Calculated properties

PdAu$_{4}$Al (0 1 0) (Amm2, No. 38) (6.0 Å thick layer) was studied in DFT-PBEsol, where its calculated band gap equals 0.00 eV.
Within OFR2, D024 ZrPd$_{3}$ (remark: doubtful: it includes the strain energy of another functional's geometry) is found to have a formation energy of -0.83 eV per atom. As measured, it has a formation enthalpy of -337.6 kJ/mol (powder, direct synthesis calorimetry).
Ir$_{27}$AuRh$_{4}$ (Cmmm, No. 65) was studied in DFT (LDA), where its density of states within about 0.4 eV of the Fermi level equals 1.014 states/eV per atom.
Nb$_{2}$CrFe$_{3}$ (R-3m, No. 166) was studied in PBEsol+SOC, where its density of states within about 0.4 eV of the Fermi level equals 1.355 states/eV per atom.
Within hybrid DFT (HSE06), Cu incorporated on the Fe sublattice (site 2 of 3) in Fe$_{3}$Co (C2/m, No. 12) (1/24 substitution) is found to have a density of states within about 0.4 eV of the Fermi level of 0.325 states/eV per atom, a spin polarisation near the Fermi level of -40.59 %, a net spin moment of the cell of 77.85 μB and a largest spin moment on one atom of 3.051 μB.
LaYFe$_{2}$CGe$_{2}$ (Cm, No. 8) was studied in DFT-PBEsol, where its bulk modulus equals 112 GPa.
Within hybrid DFT (HSE06), the (11-20) surface of NiAgF2 (R-3m) (8.7 Å film) is found to have a calculated band gap of 0.00 eV.
Within rMS-RPBEl, the (11-20) surface of NaAgCdSe2 (P3m1) (6.5 Å film) (remark: doubtful: it includes the strain energy of another functional's geometry) is found to have a surface energy of 0.23 J/m².